First-principles data

With HSE06, we obtain for WMn2Pt intermetallic (P4/mmm) a magnetic moment per atom of 1.12 μB/atom.
Calculations on MgGeO3 (C2/m) with SCAN+rVV10 yield a calculated minimum direct energy gap of 3.452 eV. When MgGeO3 (Pbca) is measured, the optical gap is 5.68 eV (polycrystal, 295 K, diffuse reflectance).
With LDA, we obtain for O6 Pt1 Sr2 Te1 (C2/m) an atomic volume of 13.4 Å^3/atom.
Calculations on niobium titanium carbide (NbTi2C2) (R-3m) with PET-OMAD-S (machine-learned potential) (remark: doubtful: the cell is unstable against strain in DFT) yield a bulk modulus B0 of 172 GPa.
With LDA, we obtain for molybdenum monophosphide (P63/mmc) a DOS within ~0.2 eV of EF of 0.419 states/eV per atom, an average electron speed at the Fermi level of 6.039 10⁵ m/s and an energy per atom referenced to the WC-type structure of 57.51 meV per atom.
Calculations on α-magnesium sulphate with PBEsol yield a formation energy per atom of -2.08 eV per atom. When MgSO4 (Cmcm) is measured, the formation enthalpy is -1284.9 kJ/mol (298 K).
With WC, we obtain for TiTa2Nb5 intermetallic (I4/mmm) (using the TiTa2W5 cell parameters) a DOS within ~0.2 eV of EF of 1.408 states/eV per atom.
With optPBE-vdW, we obtain for Hf1 S2 Te2 Zr1 (P3m1) a bulk modulus B0 of 26 GPa.
Calculations on Zn3PI3 (Pm) (-1.2% uniaxial strain along [100]) with HSE03 yield a calculated minimum direct energy gap of 2.847 eV.
With HSE06, we obtain for B3 zinc(II) oxide (-1.6% [110] uniaxial strain) a calculated minimum direct energy gap of 2.353 eV, a strain energy per atom of 1.243 meV per atom and an applied uniaxial stress (σ > 0 for tension) of -2.094 GPa. When unstrained ZnO (zinc blende, F-43m) is measured, the band gap is 3.27 eV.
With r2SCAN, we obtain for TaPt4 intermetallic (I4/m) a DOS within ~0.4 eV of EF of 0.940 states/eV per atom.
With r2SCAN+D3(BJ), we obtain for Sb1 Sc1 Se1 Te2 (C2/m) a calculated band gap of 0.95 eV.
Calculations on barium gallate (Fd-3m) with r2SCAN+D4 yield an atomic volume of 13.3 Å^3/atom.
With HSE06, we obtain for sodium aluminum selenide (NaAlSe2) (C2/c) (-1.6% equibiaxial strain in (001)) a calculated band gap of 3.58 eV.
Calculations on BaMgTe2 (Pnma) with PBEsol yield an average high-frequency dielectric constant of 6.542, an average lattice thermal conductivity at 300 K of 1.047 W m-1 K-1, an average κL at 300 K (isotopically pure) of 1.062 W m-1 K-1 and a polarization-averaged long-wavelength refractive index of 2.558.
Calculations on Li2TlAsS4 (I-42m) with r2SCAN+rVV10 (remark: doubtful: it includes the strain energy of another functional's geometry) yield a formation energy per atom of -0.80 eV per atom.
With PET-OMat-S (machine-learned potential), we obtain for LaAuGa6 (P4/mmm) (-2% biaxial strain in the (100) plane) a strain energy per atom of 4.776 meV per atom and an average in-plane normal stress (+ tensile, − compressive) of -2.026 GPa.
With HSE06, we obtain for BaHfBi2 intermetallic (R-3m) (-1% equibiaxial strain in (0001)) an atomic volume of 33.7 Å^3/atom.
Calculations on Al1 Ga5 P4 Sb2 (Pmm2) with LDA (remark: doubtful: it includes the strain energy of another functional's geometry) yield a formation energy per atom of -0.28 eV per atom.
Calculations on monoclinic tungstic oxide (P21/c) with HSE06 (remark: doubtful: this method may have relaxed the cell to another structure than the given one) yield a calculated minimum direct energy gap of 2.857 eV. Experiment gives WO3 (P21/c) a smallest direct gap of 3.5 eV (direct optical gap, photoelectrochemical).
With PBEsol, we obtain for Zn2Sn2Bi2PAs (P1) a highest phonon frequency at q = 0 for the cell used in the calculation of 325.5 cm-1 and a ΔH_mix relative to Zn2Sn2P3As (C2) and Zn2Sn2Bi3As (C2) of 11.39 meV per atom.
With PBEsol, we obtain for Na2Li2CaP2 (R-3m) a total (electronic + ionic) dielectric constant of 15.9.
Calculations on indium nitride (In5N4) (R-3m) (using the Sc5N4 cell parameters) with r2SCAN+D3(BJ) (remark: without LO-TO splitting) yield an ω_max(Γ) of 613 cm-1.
With r2SCAN, we obtain for TbGeBi (Cmcm) a formation energy per atom of -0.70 eV per atom.
With OFR2, we obtain for NbRhCu intermetallic (I4mm) an atomic volume of 14.4 Å^3/atom.
Calculations on B2 C2 Ca1 (Pnnm) with HSE06 yield a formation energy per atom of -0.25 eV per atom.
Calculations on C1 Ge3 Si2 Sn2 (Amm2) with r2SCAN yield a DOS within ~0.2 eV of EF of 0.110 states/eV per atom.
Calculations on cadmium zinc sulfide (CdZn2S3) (I-4m2) with LDA yield a GH of 29.39 GPa, a VRH Young's modulus of 78.61 GPa, a c11 of 127.5 GPa, a c12 of 42.59 GPa and a c13 of 69.18 GPa.
Calculations on C1 N3 Ti4 (P-3m1) with r2SCAN yield a calculated band gap of 0.00 eV.
With r2SCAN, we obtain for Cu1 Sb1 Te1 (C2/c) (remark: doubtful: the gap is so narrow that the bands may be crossed or inverted) a calculated band gap of 0.09 eV.
Calculations on C1 Si1 Ti3 (Pm-3m) with PET-OMat-S (machine-learned potential) (remark: without LO-TO splitting) yield an ω_max(Γ) of 701 cm-1.
Calculations on La2 P1 Se1 (P4/mmm) with PBEsol yield a c13 of 21.90 GPa, a c33 of 200.3 GPa, a c44 of 27.05 GPa, a direction-averaged Drude plasma frequency of 4.182 eV, an in-plane Drude plasma frequency of 4.158 eV and a ħω_p,c of 4.231 eV.